Computed values

hexagonal sodium antimonide, (0001) surface, 14.2 Å thin film by HSE06 hybrid DFT → CBM depth below vacuum 2.04 eV [measured: Na3Sb (P63/mmc): electron affinity 2.1 eV]
alpha-pentatantalum trisilicide in I4/mcm, tetragonal, Nb incorporated on the Ta sublattice (4-fold site), with 5% niobium by DFT (PBE) → density of states within about 0.4 eV of the Fermi energy 0.365 states/eV per atom
Si2SbAs3O14 in P3, trigonal by DFT (PBEsol) → average volume per atom 13.6 Å3/atom
PbFCl-type zirconium oxysulfide by r2SCAN meta-GGA → calculated minimum direct band gap 1.188 eV
GeSi2 in P-3m1, trigonal, (11-20) surface, 7.8 Å thick hydrogen-passivated film by DFT-LDA → CBM depth below vacuum 3.56 eV
ZnCuSe2 in R3m, rhombohedral, (11-20) surface, 7.8 Å thin film by PW91 → density of states within about 0.2 eV of the Fermi energy 0.544 states/eV per atom
beta-silicon carbide, (110) surface, 7.8 Å thick hydrogen-passivated film by RPBE+D3 → calculated minimum direct band gap 2.203 eV [measured: bulk SiC (3C, F-43m): smallest direct gap 6.0 eV (298 K)]
yttrium tantalate in P2_1/c, monoclinic, (010) surface, 9.9 Å thin film by HSE06@PBE → calculated minimum direct band gap 5.501 eV [measured: bulk YTaO4 (C2/c): band gap 5.0 eV (transmittance)]
ordered Hf0.5Ti0.5Si2 in P2_1/m, monoclinic, neutral vacancy on the Hf sublattice, vs. pure elements, 24 atoms/cell by r2SCAN meta-GGA (remark: doubtful: it includes the strain energy of another functional's geometry) → E_form 3.32 eV
cadmium telluride, (110) surface, 11.7 Å thin film by PBE0@PBE → calculated band gap Eg 2.57 eV [measured: bulk CdTe (zinc blende, F-43m): band gap 1.5 eV]
TiZr2N3 in P-3m1, trigonal, (10-10) surface, 10.9 Å thin film by DFT (PBE) (remark: doubtful: it includes the strain energy of another functional's geometry) → surface energy γ 2.53 J/m2
GaScO3 in Cm, monoclinic by DFT (PBEsol) → average volume per atom 11.2 Å3/atom
rutile titanium dioxide, (001) surface, 4.4 Å thin film by HSE06 hybrid DFT → CBM depth below vacuum 3.33 eV [measured: TiO2 (rutile, P42/mnm): electron affinity 4 eV (single crystal, derived from Au barrier height, assuming effective mass 9 m0, Au Schottky barrier)]
L11 NiCu in R-3m by RPBE → mean Fermi speed 3.584 10⁵ m/s, highest spin magnetic moment among all atomic sites 0.157 μ_B
CuZnO2 in Pmma, (110) surface, 5.9 Å film by DFT (PBEsol) → mean nearest-neighbour distance 1.866 Å, slab thickness between the outermost nuclei 3.196 Å, minimum atomic pair distance r_min 1.782 Å
zirconium carbosulfide MAX phase in P6_3/mmc, hexagonal, Se incorporated on the S sublattice, 1 out of 8 by DFT-LDA → density of states within about 0.4 eV of the Fermi energy 0.237 states/eV per atom